Calculated properties

crystal & space group & system & functional & remark & result & observed \\
\hline
fcc Rh & - & - & PW91 & - & N(E) within ~0.2 eV of EF 1.322 states/eV per atom; mean carrier speed at the Fermi energy 6.077 10⁵ m/s & - \\
CaZrPd4Bi2 & R-3m & +1% biaxial strain in the (0001) plane & PET-MAD-S 1.6 (machine-learned potential) & - & volume per atom 20.8 Å³ per atom & - \\
NaRbHI & P4mm & uniaxial [001] strain of +2%, laterally clamped & GW (G₀W₀@LDA) & - & calculated minimum direct energy gap 5.638 eV & - \\
MoTaSe4 & P-6m2 & -0.8% uniaxial deformation along [11-20] & rev-vdW-DF2 & - & volume per atom 21.2 Å³ per atom & - \\
ordered W0.5Mo0.5Te2 & P3m1 & - & rev-vdW-DF2 & - & ρ_calc 8.608 g/cm³; mean nearest-neighbour distance 2.734 angstrom; lattice parameter a 3.535 angstrom; lattice parameter c 56.33 angstrom & - \\
AlScO3 & R-3c & at 10 gigapascals & AM05 & doubtful: the differences between the cells may be largely numerical noise or rounding & mh* (harmonic average over directions) 0.919 m0 & - \\
graphite (C) & P6_3/mmc & [1-100]–[11-20] shear strain: +2.25% & rVV10 & - & lowest optical-branch frequency at the BZ center (negative for an imaginary mode) 40.20 cm-1 & - \\
BaTe2 & I4/mcm & ε_biax = +2% in the (001) plane & PBEsol & - & lowest optical-branch frequency at the BZ center (negative for an imaginary mode) -25.03 cm-1 & - \\
ordered Ga0.5Al0.5As0.5Sb0.5 & P3m1 & ε_biax = -0.8% in the (0001) plane & PET-OMat-S (machine-learned potential) & - & volume per atom 26.4 Å³ per atom & - \\
FeNi & C2/m & - & r2SCAN & - & N(E) within ~0.2 eV of EF 0.724 states/eV per atom; mean carrier speed at the Fermi energy 3.690 10⁵ m/s; electron spin polarization in an energy window around EF -61.68 %; largest atomic spin magnetic moment 2.934 μB & Fe0.5Ni0.5 (alloy, Fm-3m): ordered moment = 2.54 μB (single crystal, for Fe, 300 K, disordered, neutron scattering) \\
Mg2GeSiO6 & R3 & - & HSE06@PBE & - & calculated minimum direct energy gap 6.645 eV & - \\
Cr3P & I-42m & - & r2SCAN & - & volume per atom 11.2 Å³ per atom & - \\
Sn3CdO4 & P4mm & - & rev-vdW-DF2 & - & CBM effective mass 0.95 m0 & - \\
ordered Sc0.6In0.2Al0.2N & Cm & - & PBE & - & CBM effective mass 0.46 m0 & - \\
Pd2BiSn & P-6m2 & - & PBE & - & calculated bandgap energy 0.00 eV & - \\
InCdScO4 & R3m & - & AM05 & - & volume per atom 13.9 Å³ per atom & - \\
2H-WS2 & P63/mmc & -1.5% uniaxial strain along [11-20] & SevenNet-l3i5+D3(BJ) (machine-learned potential) & - & volume per atom 17.4 Å³ per atom & unstrained WS2 (P63/mmc): volume = 17.68 Å³/atom (diffraction) \\
CrCl3 & - & 2D form, in-plane εxx = εyy = -1.5% & PBEsol & - & lowest optical-branch frequency at the BZ center (negative for an imaginary mode) 109.0 cm-1 & - \\
VAlO4 & I-4m2 & - & PBE & doubtful & mh* (harmonic average over directions) 1.946 m0 & - \\
HfNb2Si6 & C222 & - & r2SCAN & - & ΔEf -0.51 eV per atom & - \\
HfTiS4 & P2/m & - & SevenNet-0+D3(BJ) (machine-learned potential) & - & lowest optical-branch frequency at the BZ center (negative for an imaginary mode) 82.89 cm-1 & - \\
Au5Cu3 & I4/mmm & -0.8% uniaxial deformation along [110] & MACE-MPA-0 (machine-learned potential) & - & volume per atom 16.0 Å³ per atom & - \\
CuPt-ordered In2PAs & R3m & +1% biaxial strain in the (0001) plane & GFN1-xTB (tight binding) & - & total energy per atom referenced to zero strain 1.655 meV/atom; mean in-plane stress (negative in compression) 0.971 GPa & - \\
W2TiTa & Pmmm & - & r2SCAN & - & lattice parameter a 3.188 angstrom; b 4.510 angstrom; lattice parameter c 4.577 angstrom; ρ_calc 15.05 g/cm³; mean nearest-neighbour distance 2.762 angstrom & - \\
Ga3PAs2 & Imm2 & -2.25% uniaxial deformation along [001] & PET-OMAD-S (machine-learned potential) & without LO-TO splitting & highest optical phonon frequency at Γ 354 cm-1 & - \\
Mo3WS8 & Imm2 & +1.5% uniaxial strain along [100] & PBE+D3(BJ) & - & first-shell W bond distance (max.) 2.412 angstrom; avg. transverse strain εT -0.270 % & - \\
beta-TaNO & P2_1/c & uniaxial [100] strain of +3%, laterally clamped & HSE06@PBE & - & calculated minimum direct energy gap 3.577 eV & unstrained TaNO (P21/c): smallest direct gap = 2.67 eV (powder, optical) \\
hexagonal Na3Sb & P6_3/mmc & - & revPBE & - & calculated minimum direct energy gap 0.409 eV & band gap = 1.1 eV (α) \\
Mn4GaAlB4 & Cmmm & - & PBEsol & - & N(E) within ~0.2 eV of EF 0.568 states/eV per atom; electron spin polarization in an energy window around EF 27.23 %; largest atomic spin magnetic moment 0.377 μB & - \\
YLaO3 & P-3m1 & - & LDA & without LO-TO splitting & highest optical phonon frequency at Γ 553 cm-1 & - \\
Ga2AlAs3 & Imm2 & - & HSE06@PBE & - & calculated bandgap energy 1.70 eV & - \\
Sn4Ge3Si5 & Cm & ε_biax = -1% in the (010) plane & PET-OMAD-S (machine-learned potential) & - & total energy per atom referenced to zero strain 1.724 meV/atom; mean in-plane stress (negative in compression) -1.037 GPa & - \\